First-principles data

[r²SCAN+rVV10] InNbO4 in P21212, No. 18: total energy with respect to the P2/c-ordered phase = 86.38 meV per atom
[HSE06] InGa2AlAs4 in P-42m, No. 111: theoretical density = 5.005 g/cc, average nearest-neighbour interatomic distance = 2.485 Å, a-axis lattice constant = 5.772 Å, unit-cell parameter c = 5.785 Å, mean As-site bond distance (CN = 4) = 2.503 Å
[MVS] C18H10Br2N2 in P21/c, No. 14: mh* (harmonic average over directions) = 2.843 m_0
[PBEsol] MnFeSn in Pnma, No. 62, ε_biax = -1.2% in the (001) plane: net magnetic moment μ = 1.6 μB per atom
[OFR2] CrMn2AlB4 in Pmmm, No. 47: D(E) averaged from about 0.2 eV below to about 0.2 eV above EF = 0.564 states/eV per atom
[r2SCAN] Ru5NiSi6 in C2/m, No. 12, uniaxial strain ∥ [010]: +1%: d_max from Ni to its first coordination shell = 2.492 Å, average lateral strain = -0.359 %
[PET-MAD-S 1.6 (machine-learned potential)] B2AsBi in R3m, No. 160: modulus of rigidity (Hill average) = 82.99 GPa, polycrystalline Young's modulus (Hill) = 195.7 GPa, C11 = 218.3 GPa, C12 = 47.34 GPa, C13 = 32.77 GPa, C33 = 251.9 GPa
[optB88-vdW] C14H8S2 in P21/c, No. 14, P = 8 GPa: conduction-band effective mass = 1.17 m_0
[r²SCANh] Ba2MgUO6 in Fm-3m, No. 225, ε_biax = +2% in the (111) plane: calculated smallest direct gap = 3.303 eV
[LDA] omega-Mo (remark: doubtful: the cell is unstable against strain in DFT): C11 = 335.1 GPa, C12 = 265.8 GPa, C13 = 155.7 GPa, C33 = 586.4 GPa, C44 = -50.53 GPa
[PET-MAD-S 1.6 (machine-learned potential)] dhcp Al, ε_biax = +1.5% in the (0001) plane: elastic strain energy = 3.342 meV per atom, average in-plane stress (tensile positive) = 2.224 GPa
[PBEsol] PbSnGePAs in P1, No. 1, lattice parameters set to CdSnGePAs values: D(E) averaged from about 0.2 eV below to about 0.2 eV above EF = 0.382 states/eV per atom
[MEAM (force field)] fcc Fe in Fm-3m, -1% uniaxial strain along [110]: cell volume per atom = 12 A^3/atom; vs lab value: unstrained Fe (Fm-3m): volume 11.89 Å³/atom (diffraction)
[SevenNet-0 (machine-learned potential)] Co8Fe4SnSi3 in Pm-3m (remark: without LO-TO splitting): maximum zone-center phonon frequency (no LO-TO splitting) = 346 1/cm
[r2SCAN] LaY3Hf4O14 in R-3m, No. 166: cell volume per atom = 13 A^3/atom
[AM05] InGaSb2 in P3m1, No. 156: calculated energy band gap = 0.0 eV; vs lab value: Ga0.5In0.5Sb (alloy, F-43m): band gap 0.34 eV
[r2SCAN] TiAuAl in P63/mmc, No. 194, +1.5% (10-10) biaxial strain, out-of-plane dimension fixed: D(E) averaged from about 0.2 eV below to about 0.2 eV above EF = 0.892 states/eV per atom, elastic strain energy = 7.038 meV per atom, average in-plane stress (tensile positive) = 4.419 GPa
[SevenNet-l3i5 (machine-learned potential)] AgNCO in Pm, No. 6, Pm atomic arrangement with 0% mixed pairs (remark: doubtful: it includes the strain energy of another functional's geometry): total energy with respect to the P21/m-ordered phase = 238.2 meV per atom
[PET-OMat-S (machine-learned potential)] CdIn2Se4 in P-42m, No. 111: bulk modulus K = 28 GPa
[r2SCAN] YCo2In in P63/mmc, No. 194: theoretical density = 7.420 g/cc, average nearest-neighbour interatomic distance = 2.598 Å, a-axis lattice constant = 4.520 Å, unit-cell parameter c = 8.134 Å, mean Co-site bond distance (CN = 11) = 2.855 Å
[HSEsol] RuNi2Al3 in P-3m1, No. 164 (remark: without LO-TO splitting): maximum zone-center phonon frequency (no LO-TO splitting) = 375 1/cm
[PET-OMAD-S+D3(BJ) (machine-learned potential)] InAlPAs in P3m1, +3% uniaxial strain along [1-100], other dimensions held: elastic strain energy = 7.222 meV per atom, σ (uniaxial, tension positive) = 3.246 GPa
[PET-MAD-S 1.6 (machine-learned potential)] kesterite Cu2ZnSiS4: C44 = 46.09 GPa, νH = 0.319, polycrystalline longitudinal elastic wave velocity vl = 5.539 km s⁻¹, polycrystalline shear wave velocity = 2.857 km s⁻¹, Debye temperature derived from elastic moduli = 363.9 K
[LDA] W2SnS6 in P3m1, No. 156, ε_biax = -3% in the (0001) plane: D(E) averaged from about 0.2 eV below to about 0.2 eV above EF = 0.146 states/eV per atom
[LDA] MgZnSeTe in Pmm2: calculated energy band gap = 1.1 eV
[PBEsol] CaCd2P2 in P-3m1, No. 164: minimum optical phonon frequency ω_min at the Γ point (imaginary modes negative) = 76.12 1/cm
[SevenNet-0 (machine-learned potential)] FeAu8 in I4/mmm, No. 139: cell volume per atom = 18 A^3/atom
[HSE06] Na2AlNiO4 in P2/m, No. 10 (remark: not the ground state): calculated energy band gap = 1.4 eV
[LAK] Mg2ZrCu in P4/mmm: D(E) averaged from about 0.2 eV below to about 0.2 eV above EF = 0.702 states/eV per atom, ⟨vF⟩ = 5.075 10⁵ m/s
[PBEsol] Sc2Al3BN6 in R3, No. 146: a-axis lattice constant = 5.479 Å, unit-cell parameter c = 14.65 Å, theoretical density = 3.474 g/cc, average nearest-neighbour interatomic distance = 1.804 Å, minimum first-shell coordination distance d_min of B = 1.587 Å, d_max from B to its first coordination shell = 1.752 Å
[PBEsol] Ta4V5 in I4/mmm, No. 139, lattice parameters set to Ta4Nb5 values: bulk modulus K = 105 GPa
[M08-SO] SnTiO3 in R-3c: onset energy of strong light absorption (abs. coeff. 10/μm) = 6.003 eV, reflectivity at 589 nm = 16.53 %, refractive index at 589 nm = 2.370, extinction coefficient κ (λ = 589 nm) = 0.000, refractive index at 193 nm = 3.588, extinction coefficient κ (λ = 193 nm) = 0.667